Computed values

DFT (PBEsol) gives monoclinic HfLa2MgO6 (C2/m) (remark: without LO-TO splitting) a top optical phonon of 702 cm-1.
PET-OMat-S (machine-learned potential) predicts that cubic RhCuMnHf (F-43m) (with the lattice vectors of HfMnIrRh) (remark: without LO-TO splitting) has a top optical phonon of 180 cm-1.
GFN1-xTB (tight binding) predicts that monoclinic SnPb4Se5 (C2/m) (remark: without LO-TO splitting) has a top optical phonon of 184 cm-1. Measurements on Pb0.8Sn0.2Se (alloy, Fm-3m) find a highest zone-centre phonon of 49 cm⁻¹ (film, 300 K, infrared reflectance).
PET-OMAD-S (machine-learned potential) gives orthorhombic magnesium sulphate (MgSO4) (Cmcm) (at 5 gigapascals) (remark: without LO-TO splitting) a top optical phonon of 1264 cm-1. In the lab, MgSO4 (Pnma) at ambient pressure shows a highest zone-centre phonon of 1256 cm⁻¹ (powder, Raman spectroscopy).
PET-OMat-S (machine-learned potential) gives monoclinic SnRhCo2Y2 (C2/m) (remark: without LO-TO splitting) a top optical phonon of 284 cm-1.
rVV10 gives rhombohedral MgSrAsI (R-3m) (remark: without LO-TO splitting) a top optical phonon of 276 cm-1.
DFT (PBEsol) predicts that rutile GeO2 (P42/mnm) (+1.8% shear strain between [001] and [100]) (remark: without LO-TO splitting) has a top optical phonon of 817 cm-1. Experiment gives unstrained GeO2 (rutile-type, P42/mnm) a highest zone-centre phonon of 873 cm⁻¹ (300 K, micro-Raman spectroscopy).
PBEsol+U predicts that trigonal V2HfBaO8 (P-3m1) (remark: without LO-TO splitting) has a top optical phonon of 972 cm-1.
hybrid DFT (HSE06) predicts that Heusler AlNi2Ta (+0.5% (001) biaxial strain) (remark: without LO-TO splitting) has a top optical phonon of 306 cm-1.
DFT-LDA predicts that cubic Sn2Pd (Fm-3m) (remark: without LO-TO splitting) has a top optical phonon of 145 cm-1.
DFT-LDA gives monoclinic AlSiTe3 (C2/m) (remark: without LO-TO splitting) a top optical phonon of 501 cm-1.
DFT-LDA gives cubic BiCoTi (F-43m) (remark: without LO-TO splitting) a top optical phonon of 247 cm-1.
rVV10 predicts that 2H beta-gallium(II) selenide (remark: without LO-TO splitting) has a top optical phonon of 287 cm-1. When it is measured, the highest zone-centre phonon is 306.4 cm⁻¹ (hexagonal layered (beta), single crystal, Raman scattering).
DFT (r2SCAN) predicts that HfSc3Ga4Sb4 (I4mm) (remark: without LO-TO splitting) has a top optical phonon of 257 cm-1.
DFT (r2SCAN) gives hexagonal bismuth oxide fluoride (BiOF) (P6_3mc) (remark: without LO-TO splitting) a top optical phonon of 445 cm-1.
DFT (r2SCAN) gives zinc(II) selenide (ZnSe) (+3% uniaxial deformation along [001], cell otherwise fixed) (remark: without LO-TO splitting) a top optical phonon of 195 cm-1. When unstrained ZnSe (zinc blende, F-43m) is measured, the highest zone-centre phonon is 205 cm⁻¹ (powder, 300 K, Raman scattering).